Ga2Al3PBi4 [R3m], on the lattice of Ga2Al3PSb4 | PBEsol+D3(BJ) | calculated electronic band gap: 0.00 eV
A15 Nb3Ge, +3% uniaxial strain along [001], other dimensions held | DFT-PBEsol | calculated electronic band gap: 0.00 eV [experiment: unstrained Nb3Ge (Pm-3n): band gap = 0 eV (a metal, no gap)]
Ir2Rh2Cu [Cm] | DFT-PBEsol | calculated electronic band gap: 0.00 eV
NiPtAg2O4 [P2/m], -1.5% uniaxial strain along [010] | BEEF-vdW | calculated electronic band gap: 0.24 eV
PbGeTe4 [I422] | LDA+SOC | calculated electronic band gap: 0.00 eV
CuMn2InS4 [I-42m], on the lattice of CuMn2InSe4 | DFT-HSE06 | calculated electronic band gap: 2.03 eV
B4P3Sb [P3m1], -0.5% uniaxial strain along [1-100] | HSE12s | calculated electronic band gap: 0.42 eV
CuAlTe2 [R3m], +4.5% uniaxial strain along [1-100] | LDA (VWN) | calculated electronic band gap: 0.00 eV [experiment: unstrained CuAlTe2 (chalcopyrite, I-42d): band gap = 2.06 eV (300 K)]
Ge3Si [P3m1], -1% biaxial strain in the (0001) plane | DFT-HSE06 | calculated electronic band gap: 0.66 eV
Na2InGaH4 [Amm2], +1.6% uniaxial strain along [001] | DFT-PBEsol | calculated electronic band gap: 0.86 eV
Sc3NiCu2 [Cmmm], at 4 GPa | DFT-r2SCAN | calculated electronic band gap: 0.00 eV
half-Heusler TaFeSb [F-43m], +0.8% biaxial strain in the (111) plane | MS1 | calculated electronic band gap: 0.90 eV [experiment: unstrained TaFeSb (F-43m): band gap = 0.53 eV (room-temperature FTIR reflectance)]
MnP-type NiSi [Pnma], +1% biaxial strain in the (100) plane | DFT-r2SCAN | calculated electronic band gap: 0.00 eV [experiment: unstrained NiSi (Pnma): band gap = 0 eV (a metal, no gap)]
CsI2Cl [R-3m] | r2SCAN+D3(BJ)-ATM | calculated electronic band gap: 1.59 eV
ordered Si1.5Ge0.5C3 [Cm], -0.75% biaxial strain in the (100) plane | DFT-HSE06 | calculated electronic band gap: 1.48 eV
MoTaSe4 [P-6m2] | HSE06+D3(BJ) | calculated electronic band gap: 0.00 eV
Hg4S2SeTe [Cm], on the lattice of Pb4S2SeTe | DFT (LDA) | calculated electronic band gap: 0.00 eV
ordered Ga0.75Al0.25Sb [Amm2] | DFT-r2SCAN | calculated electronic band gap: 0.56 eV
NbTiSi [Fmmm] | r2SCAN+SOC | calculated electronic band gap: 0.00 eV
Y4HfZr3Sb4 [C2/m] | DFT-HSE06 | calculated electronic band gap: 0.00 eV
InGaSe2 [P3m1], at 1 GPa | r2SCAN+D4 | calculated electronic band gap: 0.89 eV
ordered AlAs0.2Sb0.8 [R3m], +3% uniaxial strain along [1-100] | DFT-PBEsol | calculated electronic band gap: 0.23 eV
MgZr2Rh [P4mm] | LAK | calculated electronic band gap: 0.00 eV
Ga2SSeTe [Cm] | DD-RSH-CAM | calculated electronic band gap: 1.78 eV
LiCu3O2 [P2] | optB88-vdW | calculated electronic band gap: 1.23 eV
wurtzite ZnTe [P63mc] | DFT-HSE06 | calculated electronic band gap: 2.39 eV [experiment: ZnTe (P63mc): band gap = 2.3 eV (nanostructure, micro-photoluminescence of single nanowires at room temperature)]
Sn2PbSi5 [Cmm2] | SCAN | calculated electronic band gap: 0.00 eV
In2Ga2TeSe5 [Cm] | rVV10 | calculated electronic band gap: 0.27 eV
ZrAuAl [P63/mmc] | DFT-PBEsol | calculated electronic band gap: 0.00 eV
CaYSeS [R3m], +1.2% shear strain between [0001] and [1-100] | DFT-HSE06 | calculated electronic band gap: 0.00 eV
GaTaSe4 [P2/c] | DFT (LDA) (remark: doubtful: the gap is so narrow that the bands may be crossed or inverted) | calculated electronic band gap: 0.03 eV
SnSb2Te4 [R-3m], -0.5% uniaxial strain along [1-100] | LC-ωPBE | calculated electronic band gap: 3.46 eV